[MACE-MPA-0 (machine-learned potential)] UPTe (space group I4/mmm), neutral Te_P, supercell size: 30 atoms, reference: pure elements: defect formation energy = 0.71 eV
[DFT-PBEsol] Mn2BaPAs (space group I4mm), (100) facet, d_slab = 7.6 Å: magnetic moment = 0.83 μ_B/atom
[DFT-HSE06] magnesium cyanamide (space group I-42d), (110) facet, d_slab = 15.8 Å (remark: doubtful: the cells may differ in a second way, such as a distortion that only some of them made, so their differences needn't come from the stated change): ionization energy = 7.18 eV
[MACE-MPA-0+D3(BJ) (machine-learned potential)] SrNa2O2 (space group P-3m1), (11-20) facet, d_slab = 7.5 Å: surface energy γ = 1.04 J/m^2
[DFT (LDA)] W4NbMoGe4Si8 (space group Amm2): calculated Eg = 0.00 eV
[MACE-MPA-0 (machine-learned potential)] MoTiTe4 (space group P-6m2), neutral Li interstitial, 24-atom cell, from the pure elements (remark: doubtful: it includes the strain energy of another functional's geometry): defect formation energy = -0.82 eV
[OFR2] ZnIr2Se4 (space group I41/amd): calculated max. energy gap near EF = 0.674 eV, calculated ε(lowest unoccupied) − ε(highest occupied) = 0.674 eV
[DFT-PBEsol] MoNbHf2C4 (space group R3m): average volume per atom = 11.3 Å^3/atom
[SevenNet-l3i5 (machine-learned potential)] Cu2CdSiS4 (space group Pmn21), Ge substituting for Si, 1 in 4: substitution energy E_sub = 0.89 eV
[DFT-r2SCAN] ZnPd4Sc5 (space group P4/mmm), (110) facet, d_slab = 9.2 Å: surface energy γ = 1.31 J/m^2
[DFT-r2SCAN] Nb3TiZr2N6 (space group P3m1): mean density of states in a window of roughly ±0.4 eV centred on EF = 0.342 states/eV per atom
[DFT-r2SCAN] Rh2SrAs2 (space group P21/c), (001) facet, d_slab = 8.4 Å: electron work function = 3.96 eV
[DFT-PBEsol] Mg6Pd2Cu (space group P-3m1): bulk modulus B0 = 67 GPa
[DFT-HSE06] ZnPt6La2, (0001)-cut slab, around 12 Å in thickness, indices relative to the ordered structure's axes, outermost Pt exchanged for Ni: electron work function = 4.32 eV
[DFT-PBEsol] Au7Cu2 (space group P-62m): average volume per atom = 16.0 Å^3/atom
[r2SCAN+D3(BJ)-ATM] Ga2AgAu5 (space group I4/mcm), Pd_Ag, on 1 of 4 sublattice sites: mean density of states in a window of roughly ±0.4 eV centred on EF = 0.248 states/eV per atom
[PET-OMat-S (machine-learned potential)] HgCd4Se5 (space group I-4m2): formation energy from the elements = -0.54 eV per atom
[HSEsol] NiBaSb (space group P213), (110) facet, d_slab = 9.7 Å (remark: doubtful: it includes the strain energy of another functional's geometry): surface energy γ = 0.67 J/m^2
[DFT-r2SCAN] Pt3V (space group Pm-3m), Al_Pt, on 1 of 24 sublattice sites: substitution energy E_sub = -1.28 eV
[DFT-r2SCAN] Ni5Pd2Fe (space group Pbam), neutral V_Fe, supercell of 32 atoms: average displacement of first-nearest-neighbor atoms away from the defect site = -0.019 Å, maximum host-atom displacement = 0.132 Å
[BEEF-vdW] PtCo2 (space group I4/mmm), (110) facet, d_slab = 3.7 Å: calculated Eg = 0.00 eV
[vdW-DF3-opt2] PtCuSb (space group Cmce): mean density of states in a window of roughly ±0.4 eV centred on EF = 0.380 states/eV per atom
[PET-OMAD-S (machine-learned potential)] Al6PdLa2 (space group P-3m1): C44 = 46.96 GPa, Voigt-Reuss-Hill Poisson ratio ν_VRH = 0.264, isotropic aggregate VP = 5.188 km/s, transverse sound velocity vt of the polycrystalline aggregate = 2.936 km/s, Debye temperature from elastic constants = 359.0 K
[DFT-r2SCAN] Ga3CuLa (space group Fmm2): calculated Eg = 0.00 eV [expt.: Ga3CuLa (I4mm): band gap 0 eV (a metal, no gap)]
[HISS] InSrB2O6 (space group R-3), neutral V_B, supercell of 40 atoms: mean density of states in a window of roughly ±0.4 eV centred on EF = 0.334 states/eV per atom
[DFT-HSE06] Pd2Mg4Ca (space group P42/mnm), Sn_Mg, on 1 of 16 sublattice sites: substitution energy E_sub = -0.63 eV
[DFT-PBEsol] K2FrAs (space group Fm-3m), (110) facet, d_slab = 5.9 Å: surface energy γ = 0.15 J/m^2
[DFT-PBEsol] Co3Cr (space group P4/mmm), Zn_Co (next to 8 Co and 4 Cr), on 1 of 24 sublattice sites: mean density of states in a window of roughly ±0.4 eV centred on EF = 1.327 states/eV per atom, spin polarization ratio near the Fermi energy = -20.22 %, total magnetic moment per cell = 24.19 μB, highest spin magnetic moment among all atomic sites = 1.537 μB
[r2SCAN+rVV10] GeBiSbTe4 (space group C2/m), sheet, 1 layer: electron affinity = 4.18 eV
[DFT-r2SCAN] RbAlS2 (space group Ama2), P substituting for S (5-fold site), 1 in 16: total magnetic moment per cell = 1 μB, highest spin magnetic moment among all atomic sites = 0.444 μB
[DFT-PBEsol] Co2La3Ge4 (space group C2/m) (remark: without LO-TO splitting): highest Γ-point phonon frequency = 282 cm^-1
[N12] CuPdHf4 (space group P4/mmm), (110) facet, d_slab = 11.2 Å: mean density of states in a window of roughly ±0.2 eV centred on EF = 0.766 states/eV per atom